Calculations on Ba4CdRu3O12 (space group C2/m) with DFT-r2SCAN yield a calculated Eg^dir of 0.68 eV.

With r2SCAN+rVV10, we obtain for InGa4Te7 (space group Pmn21) a minimum gallium–tellurium bond distance d_min of 2.60 Å and a minimum indium–tellurium bond distance d_min of 2.94 Å.

Calculations on La2RuRh3As4 (space group P-4m2) with DFT-r2SCAN yield a magnitude of CQ(Ru) of 62.7 MHz and a highest Ru NQR frequency of 18.8 MHz.

Calculations on HfTiNb (space group C2/m) with DFT-r2SCAN yield a volume-normalized absorption cross section of a small nanosphere in water (400–700 nm) of 13 μm²/μm³ and a volume-normalized absorption cross section of a small nanosphere in water (700–1350 nm) of 4.7 μm²/μm³.

Calculations on LaInO3 (space group R-3c) with DFT-r2SCAN yield a mean atomic volume of 14 A^3/atom. As measured, LaInO3 (Pnma) has a volume of 13.97 Å³/atom (295 K, diffraction).

With r2SCAN+rVV10, we obtain for K3NbBr2Cl6 (space group C2/m) a b-axis hole effective mass of 3.8 m0, a hole effective mass along the c axis of 6.9 m0 and a mh* along a of 8.6 m0.

With DFT-r2SCAN, we obtain for YSbS (space group I4/mmm) a 4d-projected local density of states at the Fermi level per eV per yttrium atom of 0.086, a 5s-projected local density of states at the Fermi level per eV per antimony atom of 0.030, a 5p-projected local density of states at the Fermi level per eV per antimony atom of 0.12 and a 3p-projected local density of states at the Fermi level per eV per sulfur atom of 0.006.

Calculations on Ca3Mg2In (space group Cmmm) with DFT-r2SCAN yield a reflectance at 450 nm of 61 %, a reflectance at 550 nm of 63 %, a reflectance at 633 nm of 58 % and a reflectance at 650 nm of 57 %.

With DFT-r2SCAN, we obtain for Dy2GeO5 (space group C2/c) a hole effective mass along the c axis of 1.5 m0 and a b-axis hole effective mass of 11 m0.

With DFT-r2SCAN, we obtain for YbGe(PO4)2 (space group C2/c) a magnetic moment per atom of 0.0 μB per atom.

With r2SCAN+rVV10, we obtain for C2H9N4O5P (space group P-1) a m*_DOS (electrons) of 8.9 m0, a 300 K effective density of conduction-band states NC of 6.7e+20 per cm³, an energy offset of the second conduction band from the first of 0.13 eV, a hole effective mass of 7.1 m0, a hole DOS mass mdh of 10 m0 and an effective density of states at the valence band edge at 300 K of 8.4e+20 per cm³.

Calculations on CaMg6NiO8 (space group P4/mmm) with r2SCAN+U yield an elastic stiffness constant C11 of 298 GPa, an elastic stiffness constant C12 of 84.7 GPa, an elastic stiffness constant C13 of 91.0 GPa, an elastic stiffness constant C33 of 312 GPa, an elastic stiffness constant C44 of 127 GPa and an elastic stiffness constant C66 of 125 GPa.

With DFT-r2SCAN, we obtain for SrLaAuSn (space group F-43m) a 4d-projected local density of states at the Fermi level per eV per strontium atom of 0.029, a 5d-projected local density of states at the Fermi level per eV per lanthanum atom of 0.074, a 4f-projected local density of states at the Fermi level per eV per lanthanum atom of 0.013, a 5d-projected local density of states at the Fermi level per eV per gold atom of 0.003, a 5s-projected local density of states at the Fermi level per eV per tin atom of 0.005 and a 5p-projected local density of states at the Fermi level per eV per tin atom of 0.022.

With DFT-r2SCAN, we obtain for CePd2Ga (space group Pnma) an average Bader charge of Ce of 1.51 e, an average Bader charge of Pd of -0.82 e and an average Bader charge of Ga of 0.13 e.

With DFT-r2SCAN, we obtain for Ba2Ni2Sb2N (space group C2/m) a density of states at the Fermi level of 0.54 per eV per atom.

Calculations on C12H10Br2 (space group C2/c) with r2SCAN+rVV10 yield a pressure coefficient of the band gap dE_g/dP of -35.6 meV/GPa, a calculated volume deformation potential of the band gap aV of 0.45 eV, a calculated V(∂Eg^dir/∂V) of 0.96 eV and a hydrostatic bulk modulus of 12.5 GPa.